DFT results

CsSrIrH6 (F-43m)
functional: HSE12
theoretical smallest direct gap: 4.654 eV

SrCaAg2P2 (P-3m1)
functional: DFT-PBEsol
shear modulus (Hill average): 40.29 GPa
Young's modulus (Hill average): 100.7 GPa
elastic constant C11: 157.7 GPa
elastic constant C12: 61.16 GPa
elastic constant C13: 32.56 GPa
elastic constant C33: 80.06 GPa

GaAlO3 (R3m), under 1.5 GPa
functional: rev-vdW-DF2
volume: 9.9 Å³ per atom

Ag2Al2Se3Te (C2)
functional: DFT (LDA)
hole mass (harmonic mean over directions): 0.311 m_e

Bi2OTe2 (C2/m)
functional: r²SCAN+D3(BJ)
formation energy: -0.57 eV per atom

cubic CaSiO3 perovskite (Pm-3m)
functional: DFT-PBEsol
static dielectric constant: 21.0
expt.: CaSiO3 (pseudo-wollastonite (α)): static permittivity 6.82 (ceramic, microwave frequency)

half-Heusler HfIrAs
functional: SCAN+rVV10
volume: 18.2 Å³ per atom

CaPdSn (P4/nmm), using the CaNiSn cell parameters
functional: HISS
lowest optical phonon at the zone centre (negative if imaginary): 59.12 cm⁻¹

TaNb4N5 (P-6m2)
functional: PET-MAD-S 1.6 (machine-learned potential)
remark: without LO-TO splitting
highest zone-center phonon frequency: 788 cm⁻¹

TiWRuC (P-6m2)
functional: DFT-PBEsol
volume: 12.4 Å³ per atom

Cu2HgSnSe2Te2 (Fmm2)
functional: DFT-PBEsol
remark: without LO-TO splitting
highest zone-center phonon frequency: 204 cm⁻¹

CsLiI2 (P4/nmm), -1.5% strain applied along the [001] axis
functional: DFT-r2SCAN
mean transverse strain: 0.150 %

TaPd2 (Cmcm)
functional: DFT-r2SCAN
remark: doubtful; without LO-TO splitting
highest zone-center phonon frequency: 220 cm⁻¹

LaYCuZn (P4mm)
functional: DFT-PBEsol
bulk modulus: 64 GPa

Mg3GaO (Pm-3m)
functional: DFT-PBEsol
density of states within about 0.2 eV of the Fermi level: 0.291 states/eV per atom
shear modulus (Hill average): 41.64 GPa
Young's modulus (Hill average): 104.8 GPa
elastic constant C11: 103.6 GPa
elastic constant C12: 56.75 GPa
elastic constant C44: 61.16 GPa

GaAl5P5As (Cm)
functional: DFT-PBEsol
longitudinal speed of sound in a polycrystal: 7.076 km/s
transverse speed of sound in a polycrystal: 3.970 km/s
elastic Debye temperature: 478.4 K

Pd4ZnGaP (P4/mmm)
functional: DFT-PBEsol
elastic constant C44: 49.73 GPa
Poisson's ratio (Hill average): 0.404
longitudinal speed of sound in a polycrystal: 4.733 km/s
transverse speed of sound in a polycrystal: 1.903 km/s
elastic Debye temperature: 263.5 K

Sc2CuAl3 (R-3m)
functional: MACE-MPA-0 (machine-learned potential)
volume: 17.3 Å³ per atom

Ca2LaTaO6 (C2/m)
functional: vdW-DF2
formation energy: -3.52 eV per atom

Sr3Ca3PbS8 (R-3m)
functional: DD-r²SCANH+SOC
theoretical band gap: 1.55 eV

Fe2Se3 (R-3c)
functional: DFT-r2SCAN
formation energy: -0.13 eV per atom

MnCo2Sn (Fm-3m), -1.5% biaxial strain in the (001) plane
functional: DFT (LDA)
volume: 12.4 Å³ per atom
expt.: unstrained MnCo2Sn (Fm-3m): volume 13.57 Å³/atom (diffraction)

ScAgSSe (Cm), -2% biaxial strain parallel to (010)
functional: DFT-r2SCAN
lattice constant a: 6.551 Å
lattice constant b: 3.857 Å
lattice constant c: 6.463 Å
density: 5.392 g/cm³
mean distance to the nearest neighbour: 2.616 Å
shortest distance from Ag to its first shell of neighbours: 2.638 Å

zincblende MgSe, +1.2% biaxial strain parallel to (111)
functional: DFT-r2SCAN
lattice constant a: 5.977 Å
density: 3.214 g/cm³
mean distance to the nearest neighbour: 2.578 Å
shortest distance from Se to its first shell of neighbours: 2.578 Å
longest distance from Se to its first shell of neighbours: 2.591 Å
strain normal to the (111) plane: -0.911 %
expt.: unstrained MgSe (rock salt, Fm-3m): density 4.21 g/cm³

Ti2SSeTe2 (P3m1)
functional: PBEsol+DMFT
largest lasting moment of a d shell in the paramagnet: 0.120 μB
largest instantaneous moment of a d shell: 1.514 μB
mass enhancement of the quasiparticles: 1.169

ScIrPtSn (I-4m2)
functional: OFR2
volume: 16.7 Å³ per atom

TiSn3SSe7 (P3m1)
functional: HSE06+D3(BJ)
theoretical smallest direct gap: 0.959 eV
hole mass (harmonic mean over directions): 0.675 m_e

Bi3Sb2Se (P-3m1)
functional: DFT-PBEsol
density of states within about 0.2 eV of the Fermi level: 0.567 states/eV per atom
shear modulus (Hill average): 16.90 GPa
Young's modulus (Hill average): 46.30 GPa
elastic constant C11: 88.69 GPa
elastic constant C12: 47.32 GPa
elastic constant C13: 52.67 GPa

purple gold (AuAl2), -1.2% biaxial strain parallel to (001)
functional: DFT-r2SCAN
density of states within about 0.2 eV of the Fermi level: 0.292 states/eV per atom
mean Fermi velocity: 11.10 10⁵ m/s
energy relative to the unstrained cell: 2.143 meV/atom
mean in-plane stress, positive in tension: -1.556 GPa

Mo3WO6 (R3)
functional: DFT-r2SCAN
density: 8.991 g/cm³
mean distance to the nearest neighbour: 2.050 Å
lattice constant a: 4.636 Å
lattice constant c: 16.90 Å
mean distance from Mo to its 6 nearest neighbours: 2.096 Å
mean distance from W to its 6 nearest neighbours: 2.076 Å

LaAg2GeSi (I4mm), -1.2% biaxial strain parallel to (001)
functional: DFT-HSE06
theoretical band gap: 0.00 eV

TaNbTiSi6 (P2)
functional: DFT-PBEsol
density of states within about 0.2 eV of the Fermi level: 0.248 states/eV per atom
shear modulus (Hill average): 144.3 GPa
Young's modulus (Hill average): 341.6 GPa
Poisson's ratio (Hill average): 0.184
longitudinal speed of sound in a polycrystal: 7.637 km/s
transverse speed of sound in a polycrystal: 4.753 km/s